rev-vdW-DF2 run on PbWS3Se (space group P3m1), on the lattice of SnWS3Se finished: calculated band gap = 0.00 eV
r2SCAN+D3(BJ) run on cubic GeI3Rb, lattice parameters set to CsGeI3 values finished: calculated band gap = 0.54 eV
BLYP run on GaSSeTl, ultrathin sheet finished: calculated band gap = 0.41 eV
PBEsol run on As4OsRu (space group P2/m, no. 10), -1.5% uniaxial deformation along [001] finished: calculated band gap = 0.42 eV
PBE run on LaLuAl2O6 (space group I-42m) finished: calculated band gap = 3.93 eV
HSE06@PBE run on Ga4SSe3 (space group P3m1, no. 156), ε_biax = -1.5% in the (0001) plane finished: calculated band gap = 1.99 eV
PBEsol run on AuCl (space group Fm-3m, no. 225) finished: calculated band gap = 0.00 eV
GW (G₀W₀@PBE) run on ilmenite-type AsLiO3, +1.6% (0001) biaxial strain, out-of-plane dimension fixed finished: calculated band gap = 5.57 eV
PBE run on CN2Ta6 (space group P312, no. 149), uniaxial ε_[0001] = +2.4%, ε⊥ = 0 finished: calculated band gap = 0.00 eV
rev-vdW-DF2 run on Na2TaNbO6 (space group Fm-3m), at 12 GPa finished: calculated band gap = 2.02 eV
optB88-vdW run on MoO8Pb2W (space group I-4, no. 82), ε_biax = -1.5% in the (100) plane finished: calculated band gap = 2.85 eV
optB88-vdW run on HfS2SnTe2 (space group P3m1, no. 156), ε_biax = -1% in the (0001) plane finished: calculated band gap = 0.00 eV
LDA run on MoS3SeW (space group P3m1, no. 156) finished: calculated band gap = 0.66 eV
rev-vdW-DF2 run on NbReS4 (space group P-6m2, no. 187), at p = 1 GPa finished: calculated band gap = 0.00 eV [measured: NbReS4 (alloy, P-6m2): optical gap 1.03 eV (1 layer, FTIR absorption onset)]
mBJ run on ScGaO3 (space group C2/m) finished: calculated band gap = 5.35 eV
PBE+D3(BJ) run on SnPtS4 (space group P-3m1), +2.25% biaxial strain in the (0001) plane, other dimensions held finished: calculated band gap = 0.48 eV